HSE06 hybrid DFT gives Ag2CdSnSe2Te2 (Fmm2) a theoretical band gap Eg of 0.4 eV.
DFT (PBEsol) gives InGaTe (P3m1) (remark: without LO-TO splitting) a top zone-centre optical mode of 137 cm^-1.
Measurements on La2S3 (Pnma) find a volume of 25.78 Å³/atom (diffraction). HISS gives lanthanum(III) sulfide (La₂S₃) (Pnma, orthorhombic) an atomic volume of 25 Å³ per atom.
r2SCAN meta-GGA gives HfAuAl (P6̄m2, hexagonal) an atomic volume of 18 Å³ per atom.
PBE0 predicts that LaAlSe2 (P21) (remark: without LO-TO splitting) has a top zone-centre optical mode of 331 cm^-1.
r2SCAN meta-GGA gives Na3PSe3S (R3m) an atomic volume of 24 Å³ per atom.
rev-vdW-DF2 gives Cs₆OPo₂ (P3̄m1, trigonal) (remark: doubtful: it includes the strain energy of another functional's geometry) an E_f of -1.1 eV per atom.
PET-OMAD-S (machine-learned potential) predicts that Cs₄AuBr₃ (Cmmm, orthorhombic) has a bulk elastic modulus of 12 GPa.
DFT (PBEsol) gives TaNb₂Ga (P4/mmm, tetragonal) an E_f of -0.2 eV per atom.
Experiment gives Li2O (Fm-3m) a volume of 8.22 Å³/atom (diffraction). BLYP gives antifluorite dilithium oxide an atomic volume of 8 Å³ per atom.
DFT (PBEsol) gives PtCuIn₄ (I422, tetragonal) an atomic volume of 19 Å³ per atom.
DFT (PBEsol) predicts that ordered Hg₀.₅Zn₀.₅SnSb₂ (I4̄, tetragonal) has a lowest ω_opt(Γ) (< 0 if imaginary) of 30.54 cm^-1.
RPA@r²SCAN gives ordered SrSe₀.₅Te₀.₅ (R3̄m, rhombohedral) an E_f of -2.2 eV per atom.
r2SCAN meta-GGA predicts that TiPdAu (I4mm, tetragonal) (-1.5% (110) biaxial strain) has an a-axis lattice constant of 3.346 Å, a c-axis lattice parameter of 8.384 Å, a mass density of 12.43 g/cc, a mean nearest-neighbor separation of 2.690 Å, a minimum first-shell coordination distance d_min of Ti of 2.678 Å and a longest Ti–neighbour distance in the first coordination sphere of 2.883 Å.
HSE06 hybrid DFT gives HfGaZn (Imma, orthorhombic) (in the unit cell of HfGaAl) a density of electronic states g(E) within roughly 0.2 eV on either side of the Fermi level of 0.423 states/eV per atom.
r2SCAN meta-GGA predicts that ordered Ga₀.₂Al₀.₈P₀.₂Sb₀.₈ (R3m, rhombohedral) has an a-axis lattice constant of 4.264 Å, a c-axis lattice parameter of 52.29 Å, a mass density of 4.210 g/cc and a mean nearest-neighbor separation of 2.574 Å.
HSE06 hybrid DFT gives Mg₆SO₃Se₂ (P1, triclinic) an average bond length from O to its 4 closest atoms of 2.041 Å.
DFT (PBEsol) gives Ba4PtP (P2/m) an atomic volume of 46 Å³ per atom.
TM gives Nb₈Ta₃W (C2/m, monoclinic) a density of electronic states g(E) within roughly 0.4 eV on either side of the Fermi level of 1.290 states/eV per atom and a ΔE_mix vs. I4/mmm Nb₂W and I4/mmm Nb₂Ta of 4.537 meV atom⁻¹.
HSE06+BSE predicts that LuSH (P6̄m2, hexagonal) has a real part of the complex refractive index at 589 nm with excitonic effects of 3.100.
HSE06 hybrid DFT gives YNi (Pm3̄m, cubic) a density of electronic states g(E) within roughly 0.2 eV on either side of the Fermi level of 0.553 states/eV per atom and an average Fermi velocity of 7.533 10⁵ m/s.
DFT-LDA predicts that ordered Hf₀.₅Ti₀.₅Se₂ (C2/m, monoclinic) has a density of electronic states g(E) within roughly 0.4 eV on either side of the Fermi level of 0.317 states/eV per atom.
DFT (PBEsol) predicts that ordered Ba₀.₅Ca₀.₅F₂ (Cmcm, orthorhombic) (remark: doubtful) has a hole conductivity effective mass (directional harmonic mean) of 4.277 m_0.
PET-MAD-S 1.6 (machine-learned potential) gives TaPdGe (P63mc) a Voigt–Reuss–Hill shear modulus of 38.11 GPa, a Young's modulus E in the Hill approximation of 106.2 GPa, an elastic stiffness coefficient c11 of 234.3 GPa, an elastic stiffness coefficient c12 of 155.2 GPa, an elastic stiffness coefficient c13 of 143.9 GPa and an elastic stiffness coefficient c33 of 169.2 GPa.
HSE06 hybrid DFT predicts that CoPdNi₄ (Cmmm, orthorhombic) (+1.5% (001) biaxial strain) (remark: doubtful: it relaxed to a cell whose proportions differ from the given one's by over 8%) has an atomic volume of 12 Å³ per atom.
optB88-vdW predicts that TaVWRu (P4mm, tetragonal) has an atomic volume of 15 Å³ per atom.
HSE06 hybrid DFT gives Lu₂ZrP₃ (I4/mmm, tetragonal) a theoretical band gap Eg of 0.0 eV.
DFT-LDA gives ordered Si₀.₅Sn₀.₅ (P6₃mc, hexagonal) (-0.5% (0001) biaxial strain) an atomic volume of 26 Å³ per atom.
MS-PBEl gives MgYPt₂Si₂ (P3̄m1, trigonal) a density of electronic states g(E) within roughly 0.2 eV on either side of the Fermi level of 0.368 states/eV per atom.
rMGGAC predicts that Si2CGe (P63mc) has a theoretical band gap Eg of 0.0 eV.
r²SCAN+D3(BJ) gives CaZnOS (P63mc) (+0.75% uniaxial strain along [11-20]) a strain energy of 0.315 meV atom⁻¹ and a uniaxial stress σ (positive in tension) of 0.791 GPa.
HSE12 gives InGa2P2As (I-4m2) (at 1 GPa) a theoretical smallest direct gap of 1.964 eV.